Calculated properties

(11-20)-oriented KInH surface (R-3m), 5.1 Å film; GGA-PBEsol; E_vac − E_VBM: 2.73 eV
Ge2SSe (Pmc2_1), freestanding sheet, 1 layer; DFT-LDA; E_vac − E_VBM: 4.45 eV [experiment: Ge2SSe (alloy, Pnma): ionisation energy 5.6 eV (XPS)]
SrO (P63/mmc), (10-11) surface, 9.0 Å film; HSE06 hybrid DFT; E_vac − E_VBM: 5.25 eV
HgZnS2, (11-20) film, about 8 Å thick (on the ordered crystal's own axes), with Te for the outermost S; MS-B86bl; E_vac − E_VBM: 5.36 eV
Mg2Nb2O7 (C2/m), (010) surface, 8.7 Å film; vdW-DF-C09; E_vac − E_VBM: 6.95 eV
(11-20)-oriented Mg2Cd3Se3Te2 surface (R3m), 6.6 Å film; HISS; E_vac − E_VBM: 6.31 eV
(0 1 0)-oriented InGaAsSb surface (Cm), 6.5 Å film; sX-LDA; E_vac − E_VBM: 5.26 eV
Rb4KF5 (I4/mmm), (100) surface, 7.9 Å film; r2SCAN meta-GGA; E_vac − E_VBM: 5.69 eV
GaBNP, freestanding sheet; GGA-PBEsol; E_vac − E_VBM: 5.43 eV
SnGeSe4 (P2_1/m), freestanding sheet, 1 layer; BEEF-vdW; E_vac − E_VBM: 6.03 eV
(1 0 0)-oriented KLiS surface (P4/nmm), 8.5 Å film; HSE06 hybrid DFT; E_vac − E_VBM: 4.51 eV
(0 1 0)-oriented IrAsTe surface (P2_1/c), 12.3 Å film; SCAN+rVV10; E_vac − E_VBM: 4.93 eV